We ran r2SCAN on TaOCl₂ (C2/m) and found that its computed least direct gap is 1.24 eV. As measured, As2Se3 (phase not stated) has a smallest direct gap of 2.0 eV (single crystal, 300 K, optical absorption). When As2Se3 (R-3m) is calculated with vdW-DF3-opt2, the computed least direct gap is 0.17 eV. We ran r²SCAN+rVV10 on CsI2Br (R3m) and found that its computed least direct gap is 2.16 eV. When Ra₃Ga₂N₄ (Pnna) is calculated with HSE06, the computed least direct gap is 2.04 eV. Measurements on CuAsS (lautite, Pna21) find a density of 4.878 g/cm³ (from X-ray cell). We ran HSE06 on lautite (CuAsS) (Pnma) and found that its computed least direct gap is 0.86 eV, its density is 4.80 g/cm³ and its energy above competing phases is -36 meV/atom. We ran HSE06 on KCrSnS₄ (P2/m) and found that its computed least direct gap is 2.36 eV. We ran HSE06 on Rb2CaS2 (Ibam) and found that its computed least direct gap is 3.89 eV. We ran HSE06 on K₂NaP (Cmcm) and found that its computed least direct gap is 0.86 eV, its density is 1.70 g/cm³ and its energy above competing phases is 50 meV/atom. When SrCaPb (Pnma) is calculated with r2SCAN, the computed least direct gap is 0.60 eV. We ran HSE06 on Ba₂LuBiO₆ (R-3) and found that its computed least direct gap is 3.75 eV, its density is 8.13 g/cm³ and its energy above competing phases is -90 meV/atom. We ran HSE06 on K2TeO3 (P-3) and found that its computed least direct gap is 4.98 eV. When Al₂TeS₄ (I4/m) is calculated with HSE06, the computed least direct gap is 2.85 eV. When CsAu₃Te₂ (P-3m1) is calculated with HSE06, the computed least direct gap is 2.70 eV. In experiments on Ag2HgI4 (I-4), the band gap is 2.45 eV (nanostructure, diffuse reflectance). We ran HSE06 on β-Ag₂HgI₄ and found that its computed least direct gap is 2.20 eV. Measurements on NaNbO3 (Pbcm) find a smallest direct gap of 4.45 eV (295 K, spectroscopic ellipsometry). When NaNbO3 (R3c) is calculated with r²SCAN+rVV10, the computed least direct gap is 3.31 eV. We ran HSE06 on NaBiTe₂ (R-3m) and found that its computed least direct gap is 1.86 eV. We ran HSE06 on α-TiNBr (Pmmn) and found that its computed least direct gap is 1.60 eV. When KHgF₃ (Pm-3m) is calculated with HSE06, the computed least direct gap is 5.26 eV. We ran HSE06 on Cs₃PdF₅ (P4/mmm) and found that its computed least direct gap is 4.55 eV. When Cs₂Sn₂O₃ (P2₁) is calculated with r2SCAN, the computed least direct gap is 2.51 eV. When SbF3 (Pnma) is calculated with HSE06, the computed least direct gap is 6.30 eV. When Na2NiP2 (Cmcm) is calculated with r2SCAN, the computed least direct gap is 0.45 eV. When Cs2HgBr4 (Pnma) is calculated with HSE06, the computed least direct gap is 3.52 eV. We ran r²SCAN+rVV10 on Ra₅Ba₃Te₈I₈ (Cm) and found that its computed least direct gap is 1.09 eV.